{"formula": "tetragonal LaSc4Ga5", "sg": "P4/mmm, tetragonal", "xc": "PBEsol", "atomic volume [A^3/atom]": 19.5}
{"formula": "Zr3O", "sg": "P6322", "case": "+1.5% biaxial strain in the (11-20) plane", "xc": "r2SCAN", "atomic volume [A^3/atom]": 18.2, "observed": "unstrained Zr3O (R-3c): volume = 17.83 Å³/atom (diffraction)"}
{"formula": "tetragonal SnGe4Se3Te2", "sg": "I4mm, tetragonal", "case": "-2% biaxial strain in the (110) plane", "xc": "MACE-MPA-0 (machine-learned potential)", "atomic volume [A^3/atom]": 25.2}
{"formula": "ThCr2Si2-type BaPd2As2", "sg": "I4/mmm", "case": "at 1.5 GPa", "xc": "PET-OMAD-S (machine-learned potential)", "atomic volume [A^3/atom]": 20.3}
{"formula": "Ti2Co3Si", "sg": "P63/mmc", "xc": "HSE06", "atomic volume [A^3/atom]": 11.9}
{"formula": "monoclinic BaSrNb4O12", "sg": "P2/m, monoclinic", "case": "-2.4% biaxial strain in the (100) plane", "xc": "PET-OMat-S (machine-learned potential)", "atomic volume [A^3/atom]": 14.0}
{"formula": "monoclinic Lu2C3N6", "sg": "C2/m, monoclinic", "xc": "r2SCAN", "atomic volume [A^3/atom]": 12.1, "observed": "Lu2C3N6 (R32): volume = 15.16 Å³/atom (293 K, diffraction)"}
{"formula": "tetragonal Ba2SrAlO", "sg": "P4/mmm, tetragonal", "xc": "HSE06", "atomic volume [A^3/atom]": 31.2}
{"formula": "NbSn", "sg": "I4/mmm", "case": "-0.8% uniaxial strain along [001]", "xc": "PBEsol", "atomic volume [A^3/atom]": 21.9}
{"formula": "orthorhombic Ni2AgCu6Sn3", "sg": "Imm2, orthorhombic", "case": "at 20 GPa", "xc": "PBEsol", "atomic volume [A^3/atom]": 12.5}
{"formula": "MgRuIn", "sg": "Amm2", "xc": "r²SCAN+D3(BJ)-ATM", "atomic volume [A^3/atom]": 16.8}
{"formula": "tetragonal Mo2Co3Pt2Ni", "sg": "I-4m2, tetragonal", "xc": "r2SCAN", "remark": "doubtful", "atomic volume [A^3/atom]": 13.0}